With PBE+D3(BJ), we obtain for Ag2MnSiO4 in P-3m1 (+1.5% biaxial strain in the (0001) plane) a total magnetic moment per atom of 0.34 μB/atom. With LDA, we obtain for Zr2SnMoTe8 in P2/m (remark: not the ground state) a total magnetic moment per atom of 0.00 μB/atom. With PBEsol, we obtain for Co2Fe4Mn in Fmm2 ((001) plane strained biaxially by +1.6%) a total magnetic moment per atom of 2.03 μB/atom. Calculations on VInO3 in Pnma with PBE yield a total magnetic moment per atom of 0.39 μB/atom. As measured, unstrained Fe0.333Co0.333Ni0.333 (alloy, Fm-3m) has a saturation moment per atom of 1.702 μB (5 K, SQUID magnetometry). Calculations on NiCoFe in P2/m (-0.8% [001] uniaxial strain) with WC yield a total magnetic moment per atom of 1.63 μB/atom. With PBE, we obtain for NiLiF4 in Cmmm (remark: doubtful) a total magnetic moment per atom of 0.17 μB/atom. With r2SCAN, we obtain for MnMoP2 in P-3m1 a total magnetic moment per atom of 0.54 μB/atom. In experiments on unstrained NiPt (disordered, Fm-3m), the saturation moment per atom is 0.25 μB (disordered, vibrating sample magnetometer). With PBE, we obtain for NiPt in R-3m (using the PtCu cell parameters) a total magnetic moment per atom of 0.49 μB/atom. With PBE, we obtain for BiCuCe in F-43m a total magnetic moment per atom of 0.28 μB/atom. Calculations on Zn4AuMn3 in Cmmm with LDA yield a total magnetic moment per atom of 1.02 μB/atom. With LDA, we obtain for NiFeB2 in Imma ((001) plane strained biaxially by +4.5%) a total magnetic moment per atom of 0.17 μB/atom. Calculations on MnVO4 in P21/c with LDA yield a total magnetic moment per atom of 0.55 μB/atom. Calculations on AlCoAg2 in P3m1 with LDA (VWN) (remark: doubtful) yield a total magnetic moment per atom of 0.23 μB/atom. With r2SCAN, we obtain for VNa2F6 in P42/mnm a total magnetic moment per atom of 0.11 μB/atom. With PBE+U, we obtain for V3TlO8 in P21/m a total magnetic moment per atom of 0.00 μB/atom. When ReCrSr2O6 (Fm-3m) is measured, the saturation moment per atom is 0.129 μB (film, magnetometry). With PBE, we obtain for cubic double perovskite ReCrSr2O6 ((001) plane strained biaxially by -1%) (remark: doubtful) a total magnetic moment per atom of 0.10 μB/atom.